MACE-MPA-0 (machine-learned potential) gives InTlSr₂Br₂Cl₄ [No. 1] a volume of 36.8 Å³ per atom.
When TiSr2O4 (I4/mmm) is measured, the volume is 13.58 Å³/atom (diffraction). rigid-ion Morse (force field) predicts that Ruddlesden-Popper TiSr₂O₄ has a volume of 13.8 Å³ per atom.
PBEsol predicts that GaCu₂BTe₄ [No. 82] (uniaxial [100] strain of -1%) has a volume of 23.8 Å³ per atom.
HISS predicts that Cd₂Ca₅Ba₃ [No. 1] has a volume of 44.8 Å³ per atom.
When BaBr2 (Pnma) is measured, the volume is 33.90 Å³/atom (diffraction). LDA gives hexagonal BaBr₂ a volume of 31.4 Å³ per atom.
r2SCAN+rVV10 predicts that AlRu₇ [No. 225] has a volume of 13.5 Å³ per atom.
Experiment gives unstrained Pt3Mn (Pm-3m) a volume of 14.80 Å³/atom (diffraction). SCAN gives Cu3Au-type Pt₃Mn (+2% equibiaxial strain in (111)) a volume of 14.8 Å³ per atom.
SevenNet-l3i5 (machine-learned potential) predicts that La₂Cu₂GeSn [No. 187] has a volume of 23.7 Å³ per atom.
PET-OMat-S (machine-learned potential) predicts that AcCsSeTe [No. 160] has a volume of 43.0 Å³ per atom.
r2SCAN predicts that Si3GeSn2 [I-4m2] (+2% biaxial strain in the (001) plane) has a volume of 25.8 Å³ per atom.
rSCAN predicts that Li3TaS4 [P-43m] has a volume of 28.2 Å³ per atom.
r2SCAN+SOC gives Ti2PtN [R-3m] a volume of 12.6 Å³ per atom.